Simulation summary

## Cu2La (P6/mmm), +0.8% uniaxial strain along [0001]
r2SCAN results
volume: 20.7 Å³ per atom
experiment: unstrained Cu2La (P6/mmm): volume 20.76 Å³/atom (diffraction)

## AgBaBi (P63/mmc)
PBEsol results
volume: 31.9 Å³ per atom
experiment: volume 32.39 Å³/atom (diffraction)

## 2H-silicon carbide (P63mc)
PET-MAD-S 1.6 (machine-learned potential) results
volume: 10.4 Å³ per atom
experiment: volume 10.34 Å³/atom (diffraction)

## HgK2O2 (I4/mmm)
PET-OMat-S (machine-learned potential) results
volume: 22.6 Å³ per atom
experiment: volume 21.47 Å³/atom (diffraction)

## vacancy-ordered double perovskite cesium tellurium iodide, at 1 GPa
LDA results
volume: 39.6 Å³ per atom

## CaO (calcium oxide)
revTPSS results
volume: 14.1 Å³ per atom
experiment: volume 13.97 Å³/atom (293 K, diffraction)

## L12 Pd3Ti
PBE results
volume: 15.2 Å³ per atom
experiment: volume 13.94 Å³/atom (diffraction)

## nickeline (NiAs) (P63/mmc)
revPBE results
volume: 15.1 Å³ per atom
experiment: volume 14.07 Å³/atom (diffraction)